PBE+D3(BJ) gives TaTe2 (R-3m) (under uniaxial strain of -3% in the [11-20] direction) a lattice constant c of 20.67 Å, a density of 9.515 g/cm³, a mean distance to the nearest neighbour of 2.781 Å, a shortest distance from Te to its first shell of neighbours of 2.781 Å, a longest distance from Te to its first shell of neighbours of 2.793 Å and a mean transverse strain of 0.573 %. Experiment gives unstrained TaTe2 (rhombohedral, R-3m) a density of 9.4 g/cm³.
PBEsol gives InGaAlP3 (P3m1) (+1% biaxial strain in the (0001) plane) a volume of 22.2 Å³ per atom.
LDA gives Pb3HfF10 (Pmmm) a mean electron effective mass of 0.43 electron masses.
LDA gives Fe3TlTe3 (P6_3/m) a density of states within about 0.4 eV of the Fermi level of 0.710 states/eV per atom, a spin polarisation near the Fermi level of 28.65 % and a largest spin moment on one atom of 2.028 μB.
Stillinger-Weber (force field) predicts that CdZnSSe (P3m1) (under uniaxial strain of -0.8% in the [0001] direction) has an energy relative to the unstrained cell of 0.488 meV/atom and a uniaxial stress, positive in tension of -0.819 GPa.
PET-OMat-S (machine-learned potential) gives NbAsI (Cm) a lowest optical phonon at the zone centre (negative if imaginary) of 40.60 cm⁻¹.
MACE-MPA-0+D3(BJ) (machine-learned potential) predicts that ordered MoS1.5Se0.5 (P-3m1) has a volume of 18.4 Å³ per atom.
PBEsol predicts that MnFePtNi5 (Immm) (under uniaxial strain of +1% in the [001] direction) has a longest distance from Ni to its first shell of neighbours of 2.536 Å and a mean transverse strain of -0.348 %.
MACE-MPA-0 (machine-learned potential) gives KYAg8 (C2/m) (-3% biaxial strain in the (001) plane) an energy relative to the unstrained cell of 5.907 meV/atom and a mean in-plane stress, positive in tension of -1.197 GPa.
optB88-vdW predicts that Pt3SSe3Te2 (P3m1) (+1.5% isotropic strain within the (0001) plane) (remark: doubtful) has a density of states within about 0.2 eV of the Fermi level of 0.303 states/eV per atom.
PBEsol predicts that Ba2TiPbO6 (Amm2) (under uniaxial strain of -1.5% in the [100] direction) (remark: doubtful) has a hole mass (harmonic mean over directions) of 1.288 m_e.
PET-MAD-S 1.6 (machine-learned potential) predicts that NiCu2 (I4/mmm) (+1.6% isotropic strain within the (001) plane) has an energy relative to the unstrained cell of 2.409 meV/atom and a mean in-plane stress, positive in tension of 2.035 GPa.
PET-MAD-S 1.6 (machine-learned potential) gives AuGaSe2 (C2/m) (remark: doubtful: it relaxed to a cell whose proportions differ from the given one's by over 8%) a volume of 21.1 Å³ per atom.
PBE+D3(BJ) predicts that Sb2STe2 (P3m1) has a lattice constant a of 4.143 Å, a lattice constant c of 28.73 Å, a density of 6.192 g/cm³, a mean distance to the nearest neighbour of 2.918 Å, a shortest distance from Te to its first shell of neighbours of 2.964 Å and a longest distance from Te to its first shell of neighbours of 3.162 Å.
PET-OMAD-S (machine-learned potential) gives La2Sc2InGa2N7 (Imm2) a lowest optical phonon at the zone centre (negative if imaginary) of -274.4 cm⁻¹.
PBEsol gives Mg2CdZnO4 (P4/mmm) (+3% biaxial strain in the (001) plane) a volume of 11.0 Å³ per atom.
RPBE gives hexagonal NbB2 a volume of 9.4 Å³ per atom.
LDA gives LiInS2 (P3m1) a formation energy of -0.99 eV per atom.
r²SCAN gives YRu4Al8 (I4/mmm) a density of states within about 0.4 eV of the Fermi level of 0.682 states/eV per atom.
PBE gives MnS (Fm-3m) (remark: not the ground state) an elastic Debye temperature of 380.1 K. Measurements on MnS (Fm-3m) find a Debye temperature of 420 K (NaCl structure, from elastic constants, from measured elastic constants).
GFN1-xTB (tight binding) gives ordered WS1.5Se0.5 (Cm) (remark: doubtful) a mean electron effective mass of 0.72 electron masses.
PBEsol gives AgGaO2 (R3m) a volume of 11.6 Å³ per atom. In experiments on AgGaO2 (Pna21), the volume is 13.59 Å³/atom (293 K, diffraction).
PBE predicts that Cd3Mg3SSe5 (P3m1) has an elastic constant C13 of 32.04 GPa, an elastic constant C33 of 73.66 GPa, an elastic constant C44 of 13.79 GPa, a Poisson's ratio (Hill average) of 0.348, a longitudinal speed of sound in a polycrystal of 3.994 km/s and a transverse speed of sound in a polycrystal of 1.926 km/s.
RPBE gives Li6CdCl8 (Fm-3m) a volume of 20.6 Å³ per atom.
PBEsol predicts that Mg2HgTe3 (I-4m2) has a density of 5.178 g/cm³, a mean distance to the nearest neighbour of 2.792 Å, a lattice constant a of 4.589 Å, a lattice constant c of 19.25 Å and a mean distance from the Mg site to its 4 nearest neighbours of 2.789 Å.
PBEsol predicts that Mo2Rh3 (P-3m1) (at p = 15 GPa) has a density of states within about 0.2 eV of the Fermi level of 1.236 states/eV per atom.
LDA gives Sn2ZrTiO6 (Amm2) a computed band gap of 1.91 eV.
PBE predicts that Al3PAs2 (Cc) has a density of 3.206 g/cm³, a mean distance to the nearest neighbour of 2.420 Å, a lattice constant a of 6.924 Å, a lattice constant b of 12.00 Å, a lattice constant c of 6.923 Å and a β of the conventional cell of 109.4 °.
LDA+U predicts that Rb2MnF6 (Fm-3m) has a computed band gap of 3.78 eV.
PET-OMat-S (machine-learned potential) gives CdSn3Te4 (Pm-3m) a volume of 31.8 Å³ per atom.
PBEsol gives HfSn3Te8 (R-3m) a density of states within about 0.4 eV of the Fermi level of 0.650 states/eV per atom.
PBE predicts that ordered Sc0.8In0.2N (C2/m) has a hole mass (harmonic mean over directions) of 0.499 m_e.